First-principles data

GaAl2Sb3 (Cm), Imm2 order | DFT-PBE | volume 30.2 Å³/atom
ordered InP0.5Sb0.5 (P4/mmm) | DFT-r2SCAN | lattice constant a 4.127 Å | lattice constant c 5.814 Å | density 6.413 g/cm³ | mean distance to the nearest neighbour 2.907 Å
SnOS (P2_13) | DFT-PBE | bulk modulus 93 GPa
ordered AlSb0.5As0.5 (P-4m2) | DFT-PBE | lowest optical phonon at the zone centre (negative if imaginary) 78.95 cm⁻¹
ordered AlP0.5As0.5 (Pmn2_1) | GW (G₀W₀@PBE) | calculated smallest direct gap 2.038 eV
NbSnO4 (Cmmm), at 3 GPa | DFT-PBEsol | volume 11.8 Å³/atom
titanium dioxide (P4_2/nmc), using the HfO2 cell parameters | DFT-PBE | calculated smallest direct gap 2.161 eV; vs lab value: unstrained TiO2 (anatase, I41/amd): smallest direct gap 3.98 eV (experiment quoted from earlier work)
orthorhombic ZnGeN2 (Pna21), +3% biaxial strain in the (001) plane | HSE06@PBE | calculated band gap 2.82 eV; vs lab value: unstrained ZnGeN2 (Pna21): band gap 3.4 eV (direct)